At the DFT (LDA) level, Bi2STeH2 (P-3m1) shows a formation energy of 0.02 eV/atom.
According to DFT-PBEsol, V6Cr5Zn (Immm) has a formation energy of -0.04 eV/atom.
According to DFT-PBEsol, Be2Mg3Se2Te3 (R3m) (-2% biaxial strain in the (0001) plane) has a volume of 25.2 Å³/atom.
According to DFT-PBEsol, Li2PbSn (F-43m) has a volume of 23.6 Å³/atom.
According to CAM-B3LYP, CuAg3Mo2Te8 (F222) has a computed band gap of 2.74 eV.
At the DFT-PBEsol level, Rb2ZnSnTe4 (I-42m) shows a hole mass (harmonic mean over directions) of 0.651 m_e.
According to AM05, Ta3Mn5Co3Zn (P3m1) (remark: doubtful: it includes the strain energy of another functional's geometry) has a formation energy of -0.25 eV/atom.
In experiments on Ba2BiTaO6 (R-3), the band gap is 3.2 eV (film, 40 nm, optical absorption). According to DFT-HSE06, Ba2BiTaO6 (R-3) has a computed band gap of 3.61 eV.